Calculated properties

Calculations on rhombohedral Ru-Fe compound RuFe (R-3m, rhombohedral) with PET-OMat-S (machine-learned potential) (remark: not the ground state) yield a G_H of 97.16 GPa, a VRH-averaged elastic modulus E of 232.7 GPa, a ΔE (vs. Cmmm phase) of -96.40 meV atom⁻¹, a VRH Poisson's ratio of 0.197, an isotropic aggregate V_P of 5.048 km s⁻¹ and a transverse elastic wave velocity in the polycrystal of 3.100 km s⁻¹.
Calculations on tetragonal ordered Mg₀.₂Cd₀.₈O (I-4m2, tetragonal) with PET-OMat-S (machine-learned potential) yield a G_H of 22.60 GPa, a VRH-averaged elastic modulus E of 62.82 GPa, an elastic stiffness coefficient c11 of 133.8 GPa, an elastic stiffness coefficient c12 of 62.19 GPa, an elastic stiffness coefficient c13 of 88.82 GPa and an elastic stiffness coefficient c33 of 106.8 GPa.
With MACE-MPA-0 (machine-learned potential), we obtain for monoclinic Hg₃S₂Se (Cm, monoclinic) a G_H of 13.40 GPa, a VRH-averaged elastic modulus E of 36.53 GPa, a VRH Poisson's ratio of 0.363, an isotropic aggregate V_P of 2.929 km s⁻¹, a transverse elastic wave velocity in the polycrystal of 1.359 km s⁻¹ and a Θ_D (elastic) of 149.3 K.
Calculations on orthorhombic dimolybdenum pentoxide (Cmmm, orthorhombic) with LDA yield a G_H of 85.99 GPa, a VRH-averaged elastic modulus E of 231.2 GPa, a highest zone-center phonon frequency of the computed cell of 785.4 cm^-1 and a VRH Poisson's ratio of 0.344.
With PET-OMat-S (machine-learned potential), we obtain for trigonal Au-In-Sn compound AuInSn₂ (P-3m1, trigonal) a G_H of 6.77 GPa, a VRH-averaged elastic modulus E of 18.87 GPa, an elastic stiffness coefficient c11 of 44.09 GPa, an elastic stiffness coefficient c12 of 33.36 GPa, an elastic stiffness coefficient c13 of 25.03 GPa and an elastic stiffness coefficient c33 of 28.05 GPa.
With PET-OMAD-S (machine-learned potential), we obtain for rhombohedral ZrSiC₂ (R3m, rhombohedral) a G_H of 54.60 GPa, a VRH-averaged elastic modulus E of 147.1 GPa, an elastic stiffness coefficient c11 of 271.8 GPa, an elastic stiffness coefficient c12 of 86.58 GPa, an elastic stiffness coefficient c13 of 102.1 GPa and an elastic stiffness coefficient c33 of 322.1 GPa.
With PBE+D3(BJ), we obtain for Sb2SSeTe (R3m) a G_H of 26.08 GPa, a VRH-averaged elastic modulus E of 64.68 GPa, an elastic stiffness coefficient c11 of 92.08 GPa, an elastic stiffness coefficient c12 of 25.86 GPa and an elastic stiffness coefficient c13 of 26.21 GPa.
Calculations on zinc-blende GaSb (F-43m) with PET-OMAD-S (machine-learned potential) yield a G_H of 26.31 GPa, a VRH-averaged elastic modulus E of 66.75 GPa, an elastic stiffness coefficient c11 of 71.02 GPa, an elastic stiffness coefficient c12 of 36.56 GPa, an elastic stiffness coefficient c44 of 34.95 GPa and a VRH Poisson's ratio of 0.268. As measured, it has a shear modulus of 34.2 GPa (isotropic average of measured elastic constants), a Young's modulus of 76 GPa (cubic, 298 K), a C11 of 88.5 GPa (cubic, 298 K), a C12 of 40.3 GPa (cubic), a C44 of 43.22 GPa (single crystal, 300 K) and a Poisson's ratio of 0.248 (isotropic average of measured elastic constants).
Calculations on tetragonal BiSc₂InN₄ (bismuth scandium indium nitride) (P4/mmm, tetragonal) with SevenNet-0 (machine-learned potential) yield a G_H of 81.21 GPa, a VRH-averaged elastic modulus E of 211.1 GPa, an elastic stiffness coefficient c11 of 301.1 GPa, an elastic stiffness coefficient c12 of 94.60 GPa, an elastic stiffness coefficient c13 of 118.3 GPa and an elastic stiffness coefficient c33 of 318.6 GPa.
Calculations on Cd2HgS2Te (P3m1) with Stillinger-Weber (force field) yield a G_H of 26.07 GPa, a VRH-averaged elastic modulus E of 67.20 GPa, an elastic stiffness coefficient c11 of 85.53 GPa, an elastic stiffness coefficient c12 of 32.86 GPa, an elastic stiffness coefficient c13 of 35.47 GPa and an elastic stiffness coefficient c33 of 101.0 GPa.
With PET-OMat-S (machine-learned potential), we obtain for cubic Mn₃S₄ (manganese sulfide) (Fd-3m, cubic) (remark: not the ground state) a G_H of 22.41 GPa, a VRH-averaged elastic modulus E of 50.16 GPa, an elastic stiffness coefficient c11 of 33.16 GPa, an elastic stiffness coefficient c12 of 16.34 GPa, an elastic stiffness coefficient c44 of 42.14 GPa and a VRH Poisson's ratio of 0.119.
With PET-OMAD-S (machine-learned potential), we obtain for trigonal In₂Al₂PSb₃ (P3m1, trigonal) a G_H of 24.86 GPa, a VRH-averaged elastic modulus E of 64.13 GPa, an elastic stiffness coefficient c11 of 84.47 GPa, an elastic stiffness coefficient c12 of 38.61 GPa, an elastic stiffness coefficient c13 of 26.56 GPa and an elastic stiffness coefficient c33 of 105.8 GPa.
Calculations on S (P3121) with LDA (remark: doubtful: it relaxed to a cell whose proportions differ from the given one's by over 8%) yield a G_H of 16.80 GPa, a VRH-averaged elastic modulus E of 43.06 GPa, an elastic stiffness coefficient c11 of 34.21 GPa, an elastic stiffness coefficient c12 of 14.56 GPa, an elastic stiffness coefficient c13 of 35.14 GPa and an elastic stiffness coefficient c33 of 145.0 GPa. When S (Fddd) is measured, the Young's modulus is 19.4 GPa. When S (orthorhombic, Fddd) is measured, the shear modulus is 5.3 GPa (single crystal, 298 K, isotropic aggregate value).
With PET-OMat-S (machine-learned potential), we obtain for PtNi3SiGe3 (Pm) a G_H of 51.40 GPa and a VRH-averaged elastic modulus E of 137.3 GPa.
With PET-MAD-S 1.6 (machine-learned potential), we obtain for trigonal Ti₆CN₅ (P-3m1, trigonal) a G_H of 160.0 GPa, a VRH-averaged elastic modulus E of 396.1 GPa, an elastic stiffness coefficient c11 of 455.8 GPa, an elastic stiffness coefficient c12 of 139.6 GPa, an elastic stiffness coefficient c13 of 163.7 GPa and an elastic stiffness coefficient c33 of 423.8 GPa.
Calculations on In5Ga3N8 (P-4) with GFN1-xTB (tight binding) yield a G_H of 37.22 GPa, a VRH-averaged elastic modulus E of 97.40 GPa, an elastic stiffness coefficient c11 of 119.0 GPa, an elastic stiffness coefficient c12 of 68.31 GPa, an elastic stiffness coefficient c13 of 66.96 GPa and an elastic stiffness coefficient c33 of 120.7 GPa.